Computed values

1. cubic perovskite KMnF<sub>3</sub>: GGA-PBE polycrystalline shear modulus in the Voigt-Reuss-Hill approximation 26.84 GPa, Hill Young's modulus E<sub>H</sub> 70.42 GPa, maximum atom-resolved spin moment 4.138 Bohr magnetons, VRH Poisson's ratio 0.312, longitudinal sound velocity v<sub>l</sub> (polycrystalline) 5.452 km s⁻¹, v<sub>t</sub> (polycrystal) 2.850 km s⁻¹; vs experimental value: shear modulus = 32.5 GPa (VRH average of elastic constants of Aleksandrov et al.), ordered moment = 5 μB (perovskite, for Mn), Poisson's ratio = 0.294 (cubic perovskite, 298 K, Hill average of single-crystal elastic constants, ultrasonic pulse), longitudinal speed of sound = 5.581 km/s (perovskite, single crystal, 298 K, Hill average of single-crystal constants, ultrasonic pulse), transverse speed of sound = 3.014 km/s (cubic perovskite, 298 K, Hill average of single-crystal elastic constants, ultrasonic pulse)
2. BiSbS3 (R3m): SevenNet-l3i5+D3(BJ) (machine-learned potential) polycrystalline shear modulus in the Voigt-Reuss-Hill approximation 20.35 GPa, Hill Young's modulus E<sub>H</sub> 52.59 GPa, elastic stiffness constant C<sub>11</sub> 82.76 GPa, elastic stiffness constant C<sub>12</sub> 33.35 GPa, elastic stiffness constant C<sub>13</sub> 30.06 GPa, elastic stiffness constant C<sub>33</sub> 45.94 GPa
3. As1 Ga3 In1 N3 (Amm2): GFN1-xTB (tight binding) polycrystalline shear modulus in the Voigt-Reuss-Hill approximation 35.92 GPa, Hill Young's modulus E<sub>H</sub> 94.04 GPa, VRH Poisson's ratio 0.309, theoretical Vickers hardness (H<sub>v</sub>, empirical model) 5.424 GPa, longitudinal sound velocity v<sub>l</sub> (polycrystalline) 4.783 km s⁻¹, v<sub>t</sub> (polycrystal) 2.515 km s⁻¹
4. ordered Ta<sub>0.5</sub>Nb<sub>0.5</sub>Bi (Imm2): GGA-PBE (remark: doubtful) polycrystalline shear modulus in the Voigt-Reuss-Hill approximation 42.44 GPa, Hill Young's modulus E<sub>H</sub> 113.0 GPa, VRH Poisson's ratio 0.332, longitudinal sound velocity v<sub>l</sub> (polycrystalline) 3.690 km s⁻¹, v<sub>t</sub> (polycrystal) 1.852 km s⁻¹, Debye temperature Θ<sub>D</sub> from the average sound velocity 216.8 K
5. N7 Sc5 Y2 (R-3m): PET-OMat-S (machine-learned potential) polycrystalline shear modulus in the Voigt-Reuss-Hill approximation 136.8 GPa, Hill Young's modulus E<sub>H</sub> 327.6 GPa, elastic stiffness constant C<sub>11</sub> 363.3 GPa, elastic stiffness constant C<sub>12</sub> 94.43 GPa, elastic stiffness constant C<sub>13</sub> 81.73 GPa, elastic stiffness constant C<sub>33</sub> 379.9 GPa
6. ordered Mg<sub>2</sub>Hf<sub>0.5</sub>Ti<sub>0.5</sub>S<sub>4</sub> (P222<sub>1</sub>): MACE-MPA-0+D3(BJ) (machine-learned potential) polycrystalline shear modulus in the Voigt-Reuss-Hill approximation 16.88 GPa, Hill Young's modulus E<sub>H</sub> 46.88 GPa, VRH Poisson's ratio 0.389, longitudinal sound velocity v<sub>l</sub> (polycrystalline) 5.229 km s⁻¹, v<sub>t</sub> (polycrystal) 2.232 km s⁻¹, Debye temperature Θ<sub>D</sub> from the average sound velocity 275.3 K
7. Bi1 Na1 O3 (R3c), started as R3c: SevenNet-0 (machine-learned potential) polycrystalline shear modulus in the Voigt-Reuss-Hill approximation 47.61 GPa, Hill Young's modulus E<sub>H</sub> 120.7 GPa, relative energy vs. the R-3c polymorph -12.46 meV atom⁻¹, VRH Poisson's ratio 0.268, longitudinal sound velocity v<sub>l</sub> (polycrystalline) 4.744 km s⁻¹, v<sub>t</sub> (polycrystal) 2.671 km s⁻¹
8. ordered In<sub>0.5</sub>Ga<sub>0.5</sub>Se<sub>0.5</sub>Te<sub>0.5</sub> (P-6m2): PBE+D3(BJ) polycrystalline shear modulus in the Voigt-Reuss-Hill approximation 14.65 GPa, Hill Young's modulus E<sub>H</sub> 37.29 GPa, elastic stiffness constant C<sub>11</sub> 63.21 GPa, elastic stiffness constant C<sub>12</sub> 19.02 GPa, elastic stiffness constant C<sub>13</sub> 13.38 GPa, elastic stiffness constant C<sub>33</sub> 37.67 GPa